DFT results

compound  space group  case  expt.  method  remark  result
AlBN2  R3m  at 15 GPa  -  r²SCAN  -  volume change -5.045 %
h-boron nitride  P6_3/mmc  -  highest zone-centre phonon 1366 cm⁻¹ (hexagonal, AA' stacking, Raman spectroscopy)  r2SCAN+rVV10  without LO-TO splitting  highest phonon wavenumber at q = 0 (without LO–TO splitting) 1363 cm^-1
Cs4Au2SbAs  Amm2  -  -  PBEsol  -  harmonic mean of the directional hole effective masses 0.936 m0; shear modulus (VRH average) 5.56 GPa; Hill Young's modulus EH 14.98 GPa; Poisson's ratio νH in the Hill approximation 0.346; longitudinal sound speed in the polycrystalline material 1.956 km/s
TiIr2  Cmmm  -  -  PBEsol  -  volumetric mass density 16.74 g/cc; mean nearest-neighbor separation 2.664 Å; a-axis length 3.842 Å; unit-cell parameter b 11.81 Å; lattice parameter c 3.781 Å; mean Ir-site bond distance (CN = 12) 2.718 Å
Y2NBi  P4/nmm  -1% biaxial strain in the (110) plane  -  PET-OMAD-S (machine-learned potential)  without LO-TO splitting  highest phonon wavenumber at q = 0 (without LO–TO splitting) 510 cm^-1
WRuAl2  I4/mmm  on the lattice of WRuNi2  -  LDA  -  electronic DOS in a window of about ±0.2 eV centered on the Fermi energy 0.573 states/eV per atom; average band velocity magnitude at EF 6.363 10⁵ m/s
Sc6Co3NiZn2  I4mm  -  -  PBEsol+SOC  -  net magnetic moment μ 0.05 μB/atom
NaAlSe2  R3m  -  -  r²SCAN  -  κl,avg (300 K) 3.466 W/mK; κph(300 K) perpendicular to the c axis 4.276 W/mK; lattice thermal conductivity in the c direction at 300 K 1.847 W/mK; isotropic average of the lattice thermal conductivity tensor at 300 K in the absence of isotopic disorder 3.504 W/mK
InGa2PSb2  P3m1  at 4 GPa  -  r²SCAN  -  a-axis length 4.178 Å; lattice parameter c 10.39 Å; volumetric mass density 5.587 g/cc; mean nearest-neighbor separation 2.502 Å; d_min(Sb–first shell) 2.580 Å; largest Sb–ligand distance in the first coordination shell 2.744 Å
Zr3ZnPtNiAl3  P-6  -  -  HSE06  doubtful: it includes the strain energy of another functional's geometry  formation enthalpy -0.81 eV per atom
MgMn5SSe5  Cm  on the lattice of Ca5MgSSe5  -  HSE06  -  net magnetic moment μ 2.08 μB/atom
CaCo2Si2N  I4/mmm  -  -  MACE-MPA-0 (machine-learned potential)  -  lowest zone-center optical phonon frequency (negative if imaginary) 161.3 cm^-1
H2InBr5  P1  -  -  r2SCAN+D4  -  formation enthalpy -0.75 eV per atom
HfPd  P4/nmm  -  -  r2SCAN+SOC  -  calculated band gap Eg 0.00 eV
Er2SbO2  I4/mmm  on the lattice of La2SbO2  -  LDA+U  -  net magnetic moment μ 1.10 μB/atom
CdPb3SSeTe2  Cm  -  -  LDA  -  compression modulus 36 GPa